First-principles data

We ran DFT-r2SCAN on orthorhombic CsRbSbF₅ in No. 38 and found that its mean interatomic distance between cesium and its 5 nearest neighbouring atoms is 3.003 Å. When orthorhombic Ti₂PtPd in No. 65 is calculated with LDA (VWN), the density of states N(E) averaged over approximately E_F ± 0.2 eV is 1.128 states/eV per atom and the Fermi-surface average of v_F is 3.719 10⁵ m/s. We ran PET-OMAD-S (machine-learned potential) on K2PtP2 in Cmcm and found that its compression modulus is 22 GPa. We ran DFT-r2SCAN on tetragonal Sr₄LaZn in No. 123 and found that its lattice parameter a is 3.938 Å, its cell parameter along the c axis is 16.73 Å, its ρ_calc is 3.550 g cm⁻³, its mean nearest-neighbour (NN) spacing is 3.650 Å and its mean interatomic distance between lanthanum and its 12 nearest neighbouring atoms is 4.048 Å. When LaZr2CoIr in Cmcm is calculated with DFT-r2SCAN, the volume is 21.4 A^3/atom. We ran PBEsol+D3 on rhombohedral Ca₃Zn₃BiP₂H₃ in No. 146 and found that its ΔH_f is -0.65 eV atom⁻¹. We ran DFT-r2SCAN on NaAg3SiSe4 in P-43m and found that its ρ_calc is 4.245 g cm⁻³, its mean nearest-neighbour (NN) spacing is 2.543 Å, its lattice parameter a is 6.464 Å and its ⟨d⟩ from the Si site to its 4 NNs is 2.314 Å. When cyclohexaselenium (Se) (external pressure of 6 GPa) is calculated with vdW-DF3-opt2, the volume is 21.7 A^3/atom. When Se (R-3) at ambient pressure is measured, the volume is 27.51 Å³/atom (diffraction). We ran vdW-DF on cubic ReO₃ (external pressure of 3 GPa) and found that its volume is 13.6 A^3/atom. When ReO3 (Pm-3m) at ambient pressure is measured, the volume is 13.02 Å³/atom (diffraction). When monoclinic Hg₃Al₃Sb₃SO₂ in No. 8 is calculated with DFT-PBEsol, the electron effective mass m* is 0.21 m_0. We ran PET-MAD-S 1.6 (machine-learned potential) on trigonal CsPbBiCl₆ in No. 149 and found that its G_Hill is 2.54 GPa, its Young's modulus (Voigt–Reuss–Hill average) is 7.12 GPa, its elastic stiffness coefficient c11 is 20.83 GPa, its elastic stiffness coefficient c12 is 16.76 GPa, its elastic stiffness coefficient c13 is 9.68 GPa and its elastic stiffness coefficient c33 is 10.06 GPa. We ran DFT-PBEsol on tetragonal BaY₂ZnSe₅ in No. 140 and found that its ΔH_f is -1.65 eV atom⁻¹. We ran PET-OMat-S (machine-learned potential) on orthorhombic SrAg₂PbGe in No. 44 and found that its softest optical mode frequency at q = 0 (negative if unstable) is 50.11 cm^-1. When orthorhombic GeSi₂ in No. 74 is calculated with DFT-r2SCAN, the lattice parameter a is 3.897 Å, the unit-cell edge length b is 11.69 Å, the cell parameter along the c axis is 5.509 Å, the ρ_calc is 3.409 g cm⁻³, the mean nearest-neighbour (NN) spacing is 2.370 Å and the minimum first-shell distance around Ge is 2.402 Å. We ran DFT (LDA) on rhombohedral SnSb₂S₂Te₂ in No. 160 (uniaxially strained by +0.8% along [1-100]) and found that its strain-induced change in total energy is 0.312 meV per atom and its σ_uniaxial (tensile > 0) is 0.480 GPa. When cubic CaMgSi in No. 216 is calculated with PET-MAD-S 1.6+D3(BJ) (machine-learned potential), the volume is 25.1 A^3/atom. As measured, CaMgSi (Pnma) has a volume of 22.68 Å³/atom (100 K, diffraction). We ran DFT-HSE06 on tetragonal NbV₂Rh₃ in No. 123 (remark: doubtful: it includes the strain energy of another functional's geometry) and found that its ΔH_f is -0.48 eV atom⁻¹. We ran HSE06+D3(BJ) on TlGaSSe in P63mc (+2.4% biaxial strain in the (0001) plane) and found that its computed bandgap energy is 0.56 eV. When MnP-type NiSi in Pnma is calculated with WC, the density of states N(E) averaged over approximately E_F ± 0.2 eV is 0.273 states/eV per atom. We ran DFT-PBEsol on TaZrC in P3m1 (on the lattice of HfZrC) and found that its softest optical mode frequency at q = 0 (negative if unstable) is 121.0 cm^-1. When Cs2Cd2SSe2 in C2/m is calculated with PET-OMAD-S (machine-learned potential), the ΔH_f is -0.90 eV atom⁻¹. We ran DFT (LDA) on CuSiAsS in R3m and found that its ΔH_f is -0.34 eV atom⁻¹. When tetragonal TiSiC₂ in No. 115 is calculated with DFT (LDA), the computed bandgap energy is 0.20 eV. We ran DFT-PBEsol on cubic K₂HgTe in No. 225 and found that its computed minimum direct band gap is 1.747 eV.